Computed values

PBEsol gives a (110)-oriented surface of thortveitite-type Mg2As2O7 in C2/m (d_slab = 5.1 Å) (remark: doubtful: the cells may differ in a second way, such as a distortion that only some of them made, so their differences needn't come from the stated change) an IP of 7.68 eV. LDA gives a two-dimensional crystal of CuI in P3m1 (number of layers: 1) an IP of 4.99 eV. In experiments on CuI (F-43m), the ionisation energy is 5.2 eV. PW91 predicts that a sheet of WMoSe4 has an IP of 5.15 eV. SCAN predicts that the (100) surface of Ga2PAs in C2/m (13.1 Å film) has an IP of 4.78 eV. PBE+D3(BJ) gives a sheet of Sb2Se2Te in R-3m (3 layers) an IP of 4.99 eV. PBE+D3(BJ) gives a two-dimensional crystal of PtS2 in P-3m1 (3L) an IP of 5.40 eV. PBEsol predicts that the (11-20) surface of ferroelectric LiTaO3 in R3c (7.7 Å film) has an IP of 7.07 eV. PBE gives the (100) surface of AlPO4 in I-4 (10.1 Å film) an IP of 8.35 eV. r²SCAN predicts that a (001)-oriented surface of B1 YN (d_slab = 14.7 Å) has an IP of 3.35 eV. rev-vdW-DF2 predicts that a two-dimensional crystal of 2H-WTe2 (number of layers: 1) has an IP of 4.87 eV. LDA gives a two-dimensional crystal of SnPtSe4 in C2/m (number of layers: 1) an IP of 5.66 eV. optB86b-vdW gives a sheet of orthorhombic GeS in Pnma (2 layers) an IP of 5.15 eV. When GeS (orthorhombic (GeS-type, Pnma)) is measured, the ionisation energy is 5.7 eV (photoemission).